Calculated properties

Zn2Te3O8 (C2/c)
functional: r²SCAN
depth of the self-trapped hole's level: 1.82 eV
hole self-trapping energy: 0.667 eV

Ti$_{2}$PdAl$_{3}$ (P6$_{3}$/mmc)
functional: r²SCAN
largest atomic moment: 1.00 μB
magnetisation: 0.32 T
size of the spin polarisation at Fermi level: 28 %
lead of parallel spins over the best other order: 13 meV per magnetic atom

Ba3Rh4Zn4 (I-43m)
functional: r²SCAN
energy of formation: -0.4 eV/atom

Y$_{12}$Cu$_{5}$Sb (Immm)
functional: r²SCAN
mean energy of a set of vacancies: 1.31 eV

La6GeSb2 (Amm2)
functional: r2SCAN+rVV10
calculated band gap: 0.0 eV

CuIn$_{31}$Te$_{16}$S$_{32}$ (Cm)
functional: r2SCAN+rVV10
volume: 31 Å³/atom

Cu$_{3}$SbSe$_{4}$ (I$\bar{4}$2m)
functional: r²SCAN
volume: 23 Å³/atom
experiment: volume = 22.59 Å³/atom (diffraction)

MgIn$_{2}$GeN$_{4}$ (I$\bar{4}$2m), $\mathrm{Li_{i}}$ center
functional: r²SCAN
remark: may include the filling of a band
binding energy of one added Li atom: -0.07 eV
voltage for one added Li atom: -0.07 V